{"formula": "HfTiV2O8", "sg": "Cmmm", "case": "(100) surface, 9.7 Å film", "xc": "HSE06 hybrid DFT", "remark": "doubtful", "electron affinity (EA) [eV]": 6.0}
{"formula": "monoclinic Ge2Si3(001) slab", "sg": "#15", "case": "d_slab = 15.5 Å, hydrogen termination", "xc": "GGA-PBEsol", "electron affinity (EA) [eV]": 3.8}
{"formula": "rhombohedral CdAt2", "sg": "#166", "case": "ultrathin sheet, 3-layer", "xc": "LAK", "electron affinity (EA) [eV]": 4.0}
{"formula": "wurtzite aluminum phosphide(11-20) slab", "sg": "#186", "case": "11.6-Å-thick slab", "xc": "r2SCAN meta-GGA", "electron affinity (EA) [eV]": 3.8}
{"formula": "orthorhombic Tl3ClBr2(010) slab", "sg": "#71", "case": "13.0-Å-thick slab", "xc": "GGA-PBEsol", "electron affinity (EA) [eV]": 2.8}
{"formula": "HgZnSe2", "sg": "Pna21", "case": "(100) surface, 7.2 Å film", "xc": "HLE16", "electron affinity (EA) [eV]": 5.2}
{"formula": "TiSnS3Se", "case": "ultrathin sheet", "xc": "GGA-PBEsol", "remark": "doubtful", "electron affinity (EA) [eV]": 5.5}
{"formula": "orthorhombic CaPb2Te3(010) slab", "sg": "#71", "case": "16.0-Å-thick slab", "xc": "r2SCAN+rVV10", "electron affinity (EA) [eV]": 3.3}
{"formula": "Na3Ba3AsSb2", "case": "slab cut parallel to the (10-10) plane, thickness: approx. 7 Å, indexing: ordered cell", "xc": "GGA-PBEsol", "electron affinity (EA) [eV]": 2.6}
{"formula": "RhTeBr", "case": "point defect S_Br in a sheet, substituted fraction x = 1/12", "xc": "r2SCAN meta-GGA", "remark": "doubtful", "electron affinity (EA) [eV]": 5.1}
{"formula": "hexagonal MoTe2 (molybdenum ditelluride)", "sg": "#187", "case": "ultrathin sheet, 1L", "xc": "rVV10", "electron affinity (EA) [eV]": 4.0, "experiment": "MoTe2 (P63/mmc): electron affinity = 4.14 eV (film, 5.6 nm, UPS valence edge combined with the Tauc gap)"}
{"formula": "monoclinic Hf4ZrSe10", "sg": "#12", "case": "ultrathin sheet, 1L", "xc": "r2SCAN+D3(BJ)", "electron affinity (EA) [eV]": 5.0}
{"formula": "InNbO4", "sg": "P2/c", "case": "(010) surface, 11.6 Å film", "xc": "GGA-PBEsol", "electron affinity (EA) [eV]": 3.8}
{"formula": "trigonal PbZnSeTe", "sg": "#156", "case": "ultrathin sheet, 3-layer", "xc": "HSEsol", "remark": "doubtful", "electron affinity (EA) [eV]": 4.5}
{"formula": "trigonal Cs2Sb2Al2O7(10-11) slab", "sg": "#164", "case": "8.7-Å-thick slab", "xc": "TASK", "electron affinity (EA) [eV]": 1.3}
{"formula": "rhombohedral Ga2SnI6", "sg": "#146", "case": "ultrathin sheet, 4-layer", "xc": "MS0", "electron affinity (EA) [eV]": 3.6}
{"formula": "triclinic KBr3 (potassium tribromide)", "sg": "#2", "case": "(001) slab, 7.0-Å-thick slab", "xc": "N12-SX", "electron affinity (EA) [eV]": 3.5}
{"formula": "tetragonal KGdTe4(100) slab", "sg": "#125", "case": "6.7-Å-thick slab", "xc": "HSE12s", "electron affinity (EA) [eV]": 3.9}
{"formula": "monoclinic RbCrI3(100) slab", "sg": "#12", "case": "13.6-Å-thick slab", "xc": "HSE12", "remark": "doubtful: the cell's symmetry or starting geometry may have kept it from a lower structure", "electron affinity (EA) [eV]": 2.9}
{"formula": "orthorhombic La2GeS5(100) slab", "sg": "#55", "case": "3.9-Å-thick slab", "xc": "HSE06 hybrid DFT", "electron affinity (EA) [eV]": 5.0}
{"formula": "orthorhombic CsTlCu2Cl4(010) slab", "sg": "#23", "case": "4.0-Å-thick slab", "xc": "DFT-LDA", "electron affinity (EA) [eV]": 2.4}
{"formula": "Y2SnTe4", "sg": "C2/m", "case": "(001) surface, 20.3 Å film", "xc": "rev-vdW-DF2", "electron affinity (EA) [eV]": 4.6}
{"formula": "orthorhombic LuCoH3(100) slab", "sg": "#63", "case": "3.5-Å-thick slab", "xc": "HSEsol", "remark": "doubtful: this k-mesh is coarse for a metal", "electron affinity (EA) [eV]": 2.0}
{"formula": "trigonal Hf2CN4(11-20) slab", "sg": "#164", "case": "8.8-Å-thick slab", "xc": "LAK", "electron affinity (EA) [eV]": 3.0}